Computed values

Calculations on CaThO3 in R3c with HSE06 yield an atomic volume of 16.0 Å³/atom.

Experimentally, LuTaO4 (P2/c) has a volume of 11.92 Å³/atom (diffraction). With r2SCANh, we obtain for M'-LuTaO4 in P2/c an atomic volume of 11.8 Å³/atom.

With HSE06, we obtain for LaPTe in Cmmm an atomic volume of 27.9 Å³/atom.

Calculations on AlSrSiN3 in P21 with r²SCAN yield an atomic volume of 12.2 Å³/atom.

Calculations on RbSbCl6 in F-43m with PBE yield an atomic volume of 36.0 Å³/atom.

Experiment gives Zr3Co (Cmcm) a volume of 19.83 Å³/atom (diffraction). Calculations on Zr3Co in Cmcm with PBE yield an atomic volume of 19.8 Å³/atom.

In experiments on VMnLiF6 (P42nm), the volume is 11.72 Å³/atom (293 K, diffraction). Calculations on VMnLiF6 in P-31c with PBE yield an atomic volume of 11.8 Å³/atom.

In experiments on PoO2 (Fm-3m), the volume is 14.93 Å³/atom (diffraction). With r2SCANh, we obtain for polonium(IV) oxide in Fm-3m an atomic volume of 13.3 Å³/atom.